[DFT (PBEsol)] ZrAs in P63mc: ρλ figure of merit for basal-plane transport = 10.39 10⁻¹⁶ Ω m², ρ0 × λ (∥ c) = 10.71 10⁻¹⁶ Ω m², E − E(P63/mmc) = 882.0 meV/atom
[DFT (r2SCAN)] B-V2O5 in C2/c: low-frequency dielectric constant = 91.4; vs experimental value: V2O5 (Pmmn): static permittivity = 14
[HSE03] Au2TaMg in P4/mmm: computed Eg = 0.00 eV
[AM05] ScCd2 in P6/mmm: computed Eg = 0.00 eV
[DFT (PBEsol)] CuPd2V in I4/mmm: volume per atom = 13.3 A^3/atom
[GLLB-SC] γ-Ge3N4 in Fd-3m, -1% uniaxial strain along [001]: computed direct gap Eg,dir = 3.822 eV
[PET-MAD-S 1.6 (machine-learned potential)] GaSb in Pa-3 (remark: metallic, and in good metals electrons carry most of the heat; the lattice part leaves out scattering by electrons, so may be too high): direction-averaged lattice contribution to the thermal conductivity at 300 K = 11.62 W/m-K, average lattice thermal conductivity of the isotopically pure crystal at 300 K = 11.72 W/m-K; vs experimental value: GaSb (zincblende, F-43m): thermal conductivity = 33 W/(m K) (298 K)
[DFT (PBEsol)] C54 Al2Ru, at 2 GPa (remark: doubtful: the gap is so narrow that the bands may be crossed or inverted): computed Eg = 0.08 eV; vs experimental value: Al2Ru (Fddd) at ambient pressure: band gap = 0.3 eV (polycrystal, 95% dense, Arrhenius fit of resistivity above 500 K)